Q: What does HSE give for an atomically thin sheet of Pb4S2SeTe?
A: The theoretical Eg (direct) is 1.557 eV.

Task: estimate the GGA-PBEsol result for YAl7N8 (P4/mmm, No. 123) (P = 4.5 GPa).
Answer: theoretical Eg (direct) 0.240 eV

Q: What does GGA-PBEsol give for ZrSi3O8 (C2, No. 5) (remark: doubtful)?
A: The theoretical Eg (direct) is 5.290 eV.

Task: estimate the GW (G₀W₀@PBE) result for CuAu-ordered InGaP2.
Answer: theoretical Eg (direct) 1.313 eV
Measurements on InGaP2 (alloy, F-43m) find a band gap of 1.9 eV (295 K).

Task: estimate the GLLB-SC result for InAlN2 (P3m1, No. 156).
Answer: theoretical Eg (direct) 1.410 eV
In the lab, Al0.5In0.5N (alloy, wurtzite, P63mc) shows an optical gap of 2.56 eV (film, sputtered on sapphire, degenerate n-type 10^20-10^21 cm-3, Burstein-Moss shifted).

Task: estimate the mBJ result for Pb2ZrTiO6 (P4/mmm, No. 123).
Answer: theoretical Eg (direct) 2.409 eV

Task: estimate the HSE06@PBE result for cubic perovskite PbSnO3 (Pm-3m, No. 221).
Answer: theoretical Eg (direct) 3.802 eV
When PbSnO3 (Fd-3m) is measured, the band gap is 2.8 eV (powder, UV-vis diffuse reflectance).

Q: What does GGA-PBEsol give for BaPbCu4O4 (I-4m2, No. 119)?
A: The theoretical Eg (direct) is 1.585 eV.